Computed values

formula  symmetry  system  functional  mean atomic volume [Å3/atom]  experiment
orthorhombic Ti₃TaNb₂W₃Al₃  Imm2  -1% (001) biaxial strain  DFT (PBEsol)  16.0  -
monoclinic Ba₂Bi₂O₂S₃  C2/m  -  r2SCAN meta-GGA  25.0  -
NiCu4  I4/m  +1.2% biaxial strain in the (001) plane  r2SCAN+rVV10  11.1  -
rhombohedral BaNiBr₆  R3̄m  -  r2SCAN meta-GGA  29.4  -
rhombohedral AuCrS₂  R3̄m  -2% (101̄0) biaxial strain  HSE06 hybrid DFT  19.0  unstrained AuCrS2 (R3m): volume 18.78 Å³/atom (diffraction)
trigonal CuLuSe₂  P3m1  -  r2SCAN meta-GGA  26.5  -
trigonal KLuSe₂  P3̄m1  -  r2SCAN meta-GGA  28.2  -
monoclinic Fe₃Ni₂  C2/m  -  HSE06 hybrid DFT  11.9  -
wolframite-type MgMoO₄  -  -  r2SCAN meta-GGA  10.9  MgMoO4 (C2/m): volume 13.23 Å³/atom (293 K, diffraction)
cubic antiperovskite K₃OI  -  -  TM  29.3  volume 29.49 Å³/atom (diffraction)
tetragonal RuPt₂Cd  P4/mmm  -  optPBE-vdW  16.3  -
rhombohedral CsRbK₂ZnSb₂  R3m  -  PBEsol+U  45.6  -